When In₃Al₂PSb₄ [R3m] (+3% biaxial strain parallel to (0001), zero out-of-plane strain) is calculated with optB88-vdW, the computed electronic band gap is 0.00 eV.
We ran r2SCAN on SrCu4P2 [R-3m] and found that its density of states within about 0.2 eV of the Fermi energy is 0.205 states/eV per atom.
We ran RS-DDH on GaAl2N3 [I-4m2] and found that its computed electronic band gap is 4.88 eV. Measurements on GaAl2N3 (alloy, P63mc) find a band gap of 4.87 eV (film, optical transmittance and reflectance).
We ran r2SCAN on Sr₄N₂BrI [R3̄m] and found that its computed minimum vertical band gap is 2.273 eV.
We ran r2SCAN-L on MnRhPtSn [F-43m] and found that its density of states within about 0.2 eV of the Fermi energy is 0.736 states/eV per atom, its mean magnitude of the group velocity on the Fermi surface is 4.476 10⁵ m/s, its electron spin polarization in an energy window around E_F is -32.91 % and its highest spin moment of any atom is 3.966 μ_B.
When BaS₃ (barium trisulfide) [Aea2] (+2.4% [010] uniaxial strain, lateral dimensions fixed) is calculated with r2SCAN, the ε_s is 9.4.
We ran LAK on Y4AsBi3 [Cmmm] and found that its density of states within about 0.4 eV of the Fermi energy is 0.144 states/eV per atom.
When NbWMo₂Si₈ [Pmmm] is calculated with PBEsol, the Debye temperature (elastic) is 673.7 K.
We ran r2SCAN on FrNa₃I₄ [Cmmm] and found that its D_calc is 4.032 g/cm^3, its mean nearest-neighbour distance is 3.327 Å, its unit cell dimension a is 9.952 Å, its lattice constant b is 13.84 Å, its lattice constant c is 4.783 Å and its avg. NN distance at the Na site (6 neighbors) is 3.376 Å.
When SrCo₃Ga₂ [P6/mmm] is calculated with PBEsol, the polycrystalline shear wave velocity is 2.898 km/s and the Debye temperature (elastic) is 388.8 K.
We ran LDA on In2SSe2 [C2/m] and found that its computed minimum vertical band gap is 0.485 eV.
We ran PET-MAD-S 1.6+D3(BJ) (machine-learned potential) on YScF₆ [Fm3̄m] (remark: without LO-TO splitting) and found that its highest-frequency Γ mode without LO–TO splitting is 624 cm-1.
We ran TPSS on RhGeO₄ [Cmmm] (+2% [010] uniaxial strain, lateral dimensions fixed) and found that its density of states within about 0.2 eV of the Fermi energy is 0.506 states/eV per atom.
We ran r2SCAN on ZrNbNiSi₃ [Amm2] and found that its density of states within about 0.2 eV of the Fermi energy is 0.492 states/eV per atom.
We ran HSE06 on ScNbO₄ (scandium niobate) [C2/m] (+2.4% biaxial strain parallel to (001), zero out-of-plane strain) and found that its computed minimum vertical band gap is 5.303 eV, its strain energy is 19.15 meV per atom and its average of the two in-plane principal stresses (tension taken as positive) is 8.747 GPa. Experimentally, unstrained ScNbO4 (monoclinic wolframite-type, P2/c) has a band gap of 4.8 eV (powder, UV-vis diffuse reflectance).
We ran PET-OMat-S (machine-learned potential) on YAlN₂ [P3m1] and found that its shear modulus (VRH average) is 40.74 GPa, its VRH Young's modulus is 110.5 GPa, its elastic constant C11 is 181.6 GPa, its elastic constant C12 is 93.29 GPa, its elastic constant C13 is 103.3 GPa and its elastic constant C33 is 198.7 GPa.
We ran PBEsol on CdMg₃S₃Se [R3m] (remark: without LO-TO splitting) and found that its highest-frequency Γ mode without LO–TO splitting is 374 cm-1.
When TaIr [Cmcm] is calculated with LDA, the volume per atom is 15.8 Å3/atom. In experiments on TaIr (Pmma), the volume is 15.47 Å³/atom (diffraction).
We ran MACE-MPA-0 (machine-learned potential) on TiNi₂Pb [Fm3̄m] and found that its heat of formation is -0.10 eV atom⁻¹.
We ran r2SCAN+D3(BJ)-ATM on SnGeSiO₆ [P312] ((0001) plane strained biaxially by -4.5%) and found that its lowest optical-branch frequency at the BZ center (negative for an imaginary mode) is 233.4 cm-1, its mean electronic dielectric constant ε_∞ is 3.653, its long-wavelength refractive index n_∞ averaged over polarisation directions is 1.911 and its linear birefringence (e-ray index minus o-ray index) is 0.022.
When ZrTiZnN [P2/m] is calculated with LDA, the density of states within about 0.4 eV of the Fermi energy is 0.578 states/eV per atom.
We ran r2SCAN on Ta₅Nb₃AlGaGe₂ [P1] and found that its density of states within about 0.4 eV of the Fermi energy is 0.594 states/eV per atom, its highest phonon frequency at q = 0 for the cell used in the calculation is 413.2 cm-1 and its mixing energy relative to Ta₈AlGaGe₂ and Nb₈AlGaGe₂ in the P422 structure is -0.989 meV per atom.
When BaRhO₆I [P312] is calculated with DD-RSH-CAM, the computed minimum vertical band gap is 5.334 eV.
When Pb2TiHfO6 [P4mm] is calculated with r2SCAN (remark: doubtful), the D_calc is 9.077 g/cm^3, the lattice constant c is 8.412 Å and the avg. NN distance at the Hf site (6 neighbors) is 2.101 Å.
When LaCuP [P6₃/mmc] is calculated with PBEsol (remark: doubtful: the average over energy may be far from the value at the Fermi level itself, and can even change the other way), the density of states within about 0.2 eV of the Fermi energy is 0.784 states/eV per atom.
We ran r2SCAN on Ru2CuPtO8 [Immm] and found that its density of states within about 0.4 eV of the Fermi energy is 0.599 states/eV per atom.
When CdI2-type germanium ditelluride is calculated with r2SCAN+rVV10 (remark: without LO-TO splitting), the highest-frequency Γ mode without LO–TO splitting is 165 cm-1.
When HgYAuGa [F4̄3m] is calculated with PET-OMat-S (machine-learned potential), the shear modulus (VRH average) is 7.04 GPa, the VRH Young's modulus is 20.43 GPa, the elastic constant C11 is 71.03 GPa, the elastic constant C12 is 67.10 GPa, the elastic constant C44 is 15.31 GPa and the polycrystalline Poisson's ratio ν (Hill average) is 0.450.
We ran HSE06 on ZnIn₂GeN₄ [I4̄2m] and found that its computed minimum vertical band gap is 1.538 eV.
We ran PBE0 on wurtzite aluminum nitride [P6₃mc] ((112̄0) plane strained biaxially by -1.5%) and found that its computed minimum vertical band gap is 6.460 eV. Measurements on unstrained AlN (wurtzite, P63mc) find a band gap of 6.2 eV (298 K).
When MgCdO2 [R3m] is calculated with evGW@r2SCAN, the computed electronic band gap is 2.74 eV.
We ran HSE06+D3(BJ) on InSiTe₂S [C2] and found that its lowest optical-branch frequency at the BZ center (negative for an imaginary mode) is 37.28 cm-1.